compound, symmetry, system, theory, remark, result, experiment
Cu2NiSn, "P4/mmm, tetragonal", -, rev-vdW-DF2, -, calculated Eg 0.00 eV, -
In8Ge3, "C2/m, monoclinic", -, r2SCAN, -, mean atomic volume 24.1 A^3/atom, -
NiAs-type barium monoxide, "P6_3/mmc, hexagonal", -, r2SCAN, -, mean atomic volume 20.5 A^3/atom, -
Sn3S4Te2, "P-3m1, trigonal", -, PET-MAD-S 1.6 (machine-learned potential), doubtful: it includes the strain energy of another functional's geometry, formation enthalpy -0.32 eV/atom, -
MoPd, "Pmma, orthorhombic", -, PBEsol, -, D(E) averaged from about 0.2 eV below to about 0.2 eV above EF 0.811 states/eV per atom; Fermi-surface average of vF 3.667 10⁵ m/s, -
C16H11N3, P-1, at 3 GPa, HSE06+D3, -, calculated Eg 2.30 eV, -
Mg2V2O7, C2/m, -, optB88-vdW, -, direction-averaged hole mass mh (harmonic mean) 2.399 m₀, -
CaInAlSe4, "I-4, tetragonal", -, HSE06, -, a 6.637 Å; lattice constant c 9.497 Å; crystallographic density Dx 3.952 g/cm³; avg. NN distance rNN 2.489 Å; minimum first-shell coordination distance d_min of In 2.587 Å; longest center-to-vertex distance in the In coordination polyhedron 2.587 Å, -
Ti4MoWSe2Te10, "Cm, monoclinic", -1% [010] uniaxial strain, HSE06, -, D(E) averaged from about 0.4 eV below to about 0.4 eV above EF 0.492 states/eV per atom, -
ScAg5As, "P4/mmm, tetragonal", -, PBEsol, -, mean atomic volume 18.6 A^3/atom, -
LaCu2Ga2, "P4/nmm, tetragonal", -, PBEsol, -, elastic modulus C33 117.2 GPa; elastic modulus C44 36.57 GPa; Hill-averaged Poisson ratio 0.344; longitudinal wave velocity of the polycrystalline aggregate 4.324 km/s; S-wave velocity of the polycrystalline material 2.111 km/s; θD from elastic constants 270.3 K, -
Ni5GaP, P4/mmm, -1.6% biaxial strain in the (100) plane, HSE12, -, D(E) averaged from about 0.2 eV below to about 0.2 eV above EF 0.085 states/eV per atom; energy relative to the unstrained structure 5.986 meV atom⁻¹; average in-plane stress (σxx + σyy)/2 (tensile > 0) -5.397 GPa, -
Sc2Pd2Sn, "P4/mbm, tetragonal", -, PBEsol, -, lowest zone-center optical phonon frequency (negative if imaginary) 74.80 1/cm, -
YbRh3B2, "P6/mmm, hexagonal", -, HSE06, 4f levels left out, calculated Eg 0.00 eV, -
SrB2S4, R-3, -, HSE06, -, mean atomic volume 22.9 A^3/atom, volume 21.93 Å³/atom (diffraction)
SrTaNO2, "Pmc2_1, orthorhombic", -1% [010] uniaxial strain, TASK, -, threshold energy for strong absorption (10 per micrometer) 3.604 eV; reflectance R at λ = 589 nm 17.83 %; RI at 589 nm 2.462; k at 589 nm 0.006; RI at 193 nm 2.282; k at 193 nm 1.048, -